With MACE-MPA-0 (machine-learned potential), we obtain for O6 Pb2 Sn1 Ti1 in Pmm2 (under uniaxial strain of +1% in the [100] direction) an energy relative to the unstrained cell of 0.625 meV/atom and a uniaxial stress, positive in tension of 1.464 GPa.
With r²SCAN, we obtain for ordered Sc0.5In0.5N in P4/mmm (remark: without LO-TO splitting) a highest zone-center phonon frequency of 524 cm⁻¹.
With MACE-MPA-0 (machine-learned potential), we obtain for bcc Sr a bulk modulus of 12 GPa. As measured, Sr (fcc, Fm-3m) has a bulk modulus of 11.6 GPa.
Calculations on InAl3O6 in Cm (on the lattice of InGa3O6) with HSE06 yield a calculated smallest direct gap of 4.425 eV.
Calculations on ordered Hf0.5Ti0.5VO4 in Pm (+1.6% isotropic strain within the (010) plane) with GGA-PBE yield a largest spin moment on one atom of 1.030 μB.
With rev-vdW-DF2, we obtain for Br2 Mn1 in P-1 (in the CrBr2 lattice) a calculated band gap of 1.33 eV. As measured, Br2 Mn1 (P-3m1) has a band gap of 4.4 eV (film, 1 layer, 1.7 K, scanning tunnelling spectroscopy).
Calculations on rocksalt TlBr in Fm-3m with GGA-PBE yield a bulk modulus of 16 GPa. As measured, TlBr (Pm-3m) has a bulk modulus of 22.3 GPa (single crystal, 298 K, from single-crystal elastic constants).
Calculations on WVN2 in P63/mmc (+3.6% uniaxial strain along [11-20]) with MACE-MPA-0 (machine-learned potential) yield a volume of 9.5 Å³ per atom.
With GGA-PBE, we obtain for GeSiO4 in F-43m (on the lattice of ZrSiO4) (remark: without LO-TO splitting) a highest zone-center phonon frequency of 786 cm⁻¹.
With r²SCAN, we obtain for B1 Ga2 N4 Sc1 in Pm a calculated smallest direct gap of 2.927 eV.
Calculations on Ga3 O6 Sc1 in R3 (in the Ga3AlO6 lattice) with GGA-PBE yield a mean electron effective mass of 0.34 electron masses.
With SevenNet-0+D3(BJ) (machine-learned potential), we obtain for O9 Pb3 Ti1 Zr2 in Pm (+1% isotropic strain within the (001) plane) a volume of 14.5 Å³ per atom.